Formula  Space group  System  Theory  Remark  Result  observed
Sc₂HfIn  P4/mmm  (110) slab, 4.6 Å film  HSE03+SOC  -  calculated electronic band gap 0.00 eV  -
Cu₅Al₄  I4/mmm  (110) slab, 22.2 Å film  BEEF-vdW  doubtful  density of states N(E) averaged over approximately E_F ± 0.2 eV 0.328 states/eV per atom  -
BaCuSe₂  P4/nmm  (001) slab, 9.4 Å film  r2SCAN  -  specific surface energy 0.29 J m⁻²  -
CrPS₃Te  C2/m  2D sheet, 2 layers  rVV10  -  largest single-site spin moment (m_max) 2.729 μ_B  -
Y8PtSe3S4  R-3m  neutral S-on-Se antisite, 32-atom cell  r2SCAN+SOC  -  density of states N(E) averaged over approximately E_F ± 0.4 eV 0.440 states/eV per atom  -
Pt₅InBi  P4/mmm  Va_Pt× center (10-fold site), 28-atom cell  HISS  -  density of states N(E) averaged over approximately E_F ± 0.4 eV 0.230 states/eV per atom  -
PtSbTe  P2₁3  -  r2SCAN+SOC  -  density of states N(E) averaged over approximately E_F ± 0.4 eV 0.457 states/eV per atom  -
Pt₄Cd₃Al  Fmmm  -  HSE06  -  calculated electronic band gap 0.00 eV  -
KFeSSe  P2  Va_Fe× center (site 1 of 2), 32-atom cell  PBEsol  doubtful: it relaxed to a cell whose proportions differ from the given one's by over 8%  total spin magnetic moment of the cell 2 μ_B; largest single-site spin moment (m_max) 2.572 μ_B  -
MgZrRhIn  F-43m  -  HSE06  -  calculated direct gap E_g,dir 1.589 eV; orientationally averaged effective hole mass (harmonic average) 0.707 m₀  -
AuSb  Fm3̄m  (110) slab, 8.0 Å film  PET-MAD-S 1.6 (machine-learned potential)  -  specific surface energy 0.54 J m⁻²  -
AgInSeTe  R3m  (112̄0) slab, 6.7 Å film  r2SCAN  -  IP 5.35 eV  -
Pt₂Ni  I4/mmm  (100) slab, 8.1 Å film  r2SCAN  -  magnetic moment 0.60 μB/atom  -
ordered SnSe₁.₅Te₀.₅  Cc  -  rev-vdW-DF2  -  mean atomic volume 27.6 Å3/atom  -
Pd₅AgSn₃  P6₃/mcm  (112̄0) slab, 7.9 Å film  PBEsol  -  workfunction 4.57 eV  -
ZrCo₄Pd  F4̄3m  Cᵢ× center, 24-atom cell, from the pure elements  HSE06  doubtful: it includes the strain energy of another functional's geometry  ΔE_f 1.46 eV  -
Fe8N  I4/mmm  -  PBEsol  -  magnetic moment 2.02 μB/atom  saturation moment per atom 2.58 μB (α'', body-centred tetragonal, per Fe atom)
CsCaI₃ (cesium calcium iodide)  Cmcm  Te_I center (5-fold site), 1 in 18  HSE06  -  unit-cell edge length a 4.693 Å; b-axis lattice constant 16.22 Å; cell length c 12.02 Å; ⟨d⟩ from the doped site to its 2 NNs 3.173 Å; ΔV_atom/V_atom 0.403 %  -
WSi  P4/nmm  Ge_Si center, 1 in 16  LDA  -  density of states N(E) averaged over approximately E_F ± 0.4 eV 0.288 states/eV per atom  -
ZrTiPdIn  P4mm  -  PBEsol  -  elastic Debye temperature θ_D 298.0 K  -
LaPt2B2C  I4/mmm  -  r2SCAN  -  unit-cell edge length a 3.880 Å; cell length c 10.77 Å  a = 3.868 Å
ScPtGa  Pnma  (010) slab, 6.5 Å film  r2SCAN  -  calculated electronic band gap 0.00 eV  -
ScNi5Ga7  Imm2  Si substituting for Ga (next to 7 Ga, 6 Ni and 1 Sc), 14.3% Si  r2SCAN  doubtful: the average over energy may be far from the value at the Fermi level itself, and can even change the other way  density of states N(E) averaged over approximately E_F ± 0.4 eV 0.433 states/eV per atom  -
CaCu₄As₂  P4₂/mnm  -  r2SCAN  -  density of states N(E) averaged over approximately E_F ± 0.4 eV 0.202 states/eV per atom  -
Sr₆N₂BiSb  Fm3̄m  Krᵢ× center, 30-atom cell, from the pure elements  r2SCAN  -  ΔE_f 4.62 eV  -
SnO₂ (tin dioxide)  P3̄m1  2D sheet, 2 layers  r2SCAN  -  electron affinity 5.69 eV  SnO2 (P42/mnm): electron affinity 4.8 eV
Y₂ScRh₃  Cmmm  -  r2SCAN+SOC  doubtful: it includes the strain energy of another functional's geometry  formation enthalpy -0.93 eV atom⁻¹  -
La2SiO5  P21/c  Hf substituting for La (7-fold site), 1 in 8  HSE06  -  unit-cell edge length a 9.429 Å; b-axis lattice constant 7.281 Å; cell length c 6.975 Å; ⟨d⟩ from the doped site to its 7 NNs 2.269 Å; ΔV_atom/V_atom -3.753 %  -
RbMgSb  P4/nmm  (100) slab, 7.3 Å film  LDA  -  calculated electronic band gap 0.64 eV  -
BaZnSe₂  P4₂/m  (101) slab, 4.3 Å film  PBEsol  -  specific surface energy 0.37 J m⁻²  -
RbAuC2  P4/mmm  (110) surface, 9.5 Å film  HSE12+SOC  -  IP 5.36 eV  -
Rb₂CuCl₂Br₂  P2₁/c  Ag_Cu center, 1 in 4  MACE-MPA-0 (machine-learned potential)  -  energy of substitution 0.21 eV  -